First-principles data

ZrHfCTe [P6_3mc] by PBEsol → average volume per atom 17.3 Å³/atom
sanmartinite (zinc tungsten oxide), ε_[001] = -1.2%, uniaxial by LDA → average volume per atom 10.6 Å³/atom; vs experiment: unstrained ZnWO4 (P2/c): volume = 11.03 Å³/atom (diffraction)
Cd2MgTe3 [Pm] by HSE06 → average volume per atom 34.8 Å³/atom
SnInAgTe3Se [P1] by MACE-MPA-0+D3(BJ) (machine-learned potential) → average volume per atom 31.9 Å³/atom
Ga2Rh3Nb [P4/mmm] by HSEsol → average volume per atom 13.8 Å³/atom
Au5Nb [Cmmm] by optB86b-vdW → average volume per atom 17.6 Å³/atom
Ir6Y2B [Fm-3m] by vdW-DF2 → average volume per atom 16.9 Å³/atom
GaAg2SrGe [I4mm] by HSE06 → average volume per atom 22.0 Å³/atom
Hg5CdSe2Te4 [Cm] by r2SCAN → average volume per atom 33.4 Å³/atom
Ta3Ru [P4/mmm] by PET-MAD-S 1.6 (machine-learned potential) → average volume per atom 16.8 Å³/atom
BiLi2NaCl6 [R3] by WC → average volume per atom 23.5 Å³/atom
Mg2SSe [P-4m2], ε_[001] = +2.4%, uniaxial by PBEsol → average volume per atom 24.4 Å³/atom
AlYLaCd [F-43m] by rev-vdW-DF2 → average volume per atom 27.0 Å³/atom
WAlLaO6 [P312] by PBEsol → average volume per atom 12.7 Å³/atom
MgNaRbO2 [C2/c], under 10 GPa by MACE-MPA-0 (machine-learned potential) → average volume per atom 14.4 Å³/atom
Rh6AlHf2Sc3 [Immm] by r²SCAN+SOC → average volume per atom 16.3 Å³/atom